Simulation summary

r²SCAN gives Li2GeMoO6 [R-3] a ΔH_f of -2.12 eV/atom.
r²SCAN+rVV10 gives cubic SiSn [Pm-3m] an electronic density of states near the Fermi level (within about 0.2 eV) of 0.513 states/eV per atom and an average Fermi velocity of 14.76 10⁵ m/s.
GGA-PBE gives orthorhombic Ga4NiFeLa2 [Amm2] a unit-cell parameter a of 4.278 Å, a cell length b of 4.280 Å, a c-axis length of 17.76 Å, a mass per unit volume of 6.854 g/cm³, an avg. NN distance r_NN of 2.659 Å and a shortest Ga nearest-neighbour distance of 2.434 Å.
SevenNet-l3i5 (machine-learned potential) predicts that orthorhombic PtMoSe4 [Cmmm] has a V/N of 22.8 Å3/atom.
GGA-PBEsol predicts that trigonal Sn5C3Ge2 [P3m1] has a mass per unit volume of 6.395 g/cm³, an avg. NN distance r_NN of 2.352 Å, a unit-cell parameter a of 3.538 Å, a c-axis length of 18.56 Å and an average distance from the Sn site to the atoms in its nearest-neighbour shell of 2.372 Å.
HSEsol predicts that TiMnO3-I (remark: not the ground state) has a calculated E_g of 3.13 eV.
PBE+U gives monoclinic V6SrBa2O15 [C2] a calculated E_g sampled on the k-grid (possibly larger than the full-zone gap, set to 0 when less than 0.1 eV) of 1.33 eV.
HSE06@PBE gives trigonal InB2AlN4 [P3m1] a calculated min. direct gap of 1.670 eV.
MACE-MPA-0 (machine-learned potential) predicts that trigonal SnO2 [P3_221] has a lowest zone-centre optic mode frequency (negative when imaginary) of 75.49 cm-1.
GGA-PBEsol gives cubic CdS [F-43m] a unit-cell parameter a of 5.827 Å, a mass per unit volume of 4.850 g/cm³ and an avg. NN distance r_NN of 2.523 Å. Measurements on it find a = 5.82 Å (zincblende, 300 K) and a density of 4.82 g/cm³ (cubic).
GGA-PBEsol gives tetragonal PbCaGe2O6 [P4/mmm] a ΔH_f of -1.87 eV/atom.
MACE-MPA-0 (machine-learned potential) gives orthorhombic SnNbZrBa3O9 [Amm2] (remark: without LO-TO splitting) a highest phonon wavenumber at q = 0 (without LO–TO splitting) of 610 cm-1.
PET-OMat-S (machine-learned potential) gives Ag2AuBr3 [P-3m1] a lowest zone-centre optic mode frequency (negative when imaginary) of -55.62 cm-1.
GGA-PBE predicts that cubic AlLaO3 has a unit-cell parameter a of 3.819 Å, a mass per unit volume of 6.374 g/cm³, an avg. NN distance r_NN of 2.068 Å, a shortest O nearest-neighbour distance of 1.910 Å and a d_max from O to its first coordination shell of 1.910 Å. As measured, it has a = 3.79 Å (E2_1 (perovskite type), listed as cubic, diffraction). As measured, AlLaO3 (pseudocubic perovskite, R-3c) has a density of 6.51 g/cm³ (single crystal, 298 K).
PBE+D3(BJ) gives WSnS4 [P-6m2] (-2.4% biaxial strain in the (0001) plane) (remark: doubtful: the gap is so narrow that the bands may be crossed or inverted) a calculated min. direct gap of 1.110 eV.
HSE06@PBE gives a sheet of HfSn2SSe5 (-0.5% uniaxial strain along a shortest lattice vector) (remark: doubtful) an electron affinity of 5.45 eV.
GGA-PBEsol gives monoclinic SnSiO4 [P2] a harmonic average of the effective mass of holes over crystal directions of 5.372 m_e.
PBE+D3(BJ) gives 3R-NbS2 [R3m] an electronic density of states near the Fermi level (within about 0.2 eV) of 0.859 states/eV per atom, an average Fermi velocity of 2.490 10⁵ m/s, an arithmetic mean of the Voigt and Reuss shear moduli of 31.58 GPa, a Hill Young's modulus E_H of 79.86 GPa, a C11 of 184.9 GPa and a C12 of 62.28 GPa.
GGA-PBE gives tetragonal AuInO [P4/mmm] a mass per unit volume of 9.951 g/cm³, an avg. NN distance r_NN of 2.324 Å, a unit-cell parameter a of 3.483 Å, a c-axis length of 4.508 Å and a mean Au-site bond distance (CN = 4) of 2.463 Å.
PET-OMat-S (machine-learned potential) predicts that orthorhombic NiSi [Pnma] (+1% [001] uniaxial strain) (remark: doubtful: it relaxed to a cell whose proportions differ from the given one's by over 8%) has a V/N of 12.1 Å3/atom. When unstrained NiSi (Pnma) is measured, the volume is 12.09 Å³/atom (diffraction).
MACE-MPA-0 (machine-learned potential) gives orthorhombic AlGaInN3 [Imm2] a θ_D from the mean sound velocity of 539.6 K.
PBE+D3(BJ) predicts that monoclinic BiSbSeTe2 [Cm] (ε_biax = +2% in the (001) plane) has a unit-cell parameter a of 20.32 Å, a cell length b of 4.334 Å, a c-axis length of 7.235 Å, a mass per unit volume of 7.020 g/cm³, an avg. NN distance r_NN of 2.933 Å and a shortest Se nearest-neighbour distance of 2.772 Å.
GFN1-xTB (tight binding) gives monoclinic CuBr2 [C2/m] (ε_biax = +0.8% in the (001) plane) (remark: doubtful: it relaxed to a cell whose proportions differ from the given one's by over 8%) an electronic density of states near the Fermi level (within about 0.2 eV) of 1.066 states/eV per atom, an average Fermi velocity of 1.849 10⁵ m/s, an E(ε) − E(0) of 0.575 meV/atom and an average in-plane normal stress (+ tensile, − compressive) of 0.584 GPa.
GGA-PBE gives hexagonal NiTi [P-6m2] (P = 7.5 GPa) a calculated E_g of 0.00 eV. In the lab, NiTi (austenite, Pm-3m) at ambient pressure shows a band gap of 0 eV (metallic, no gap).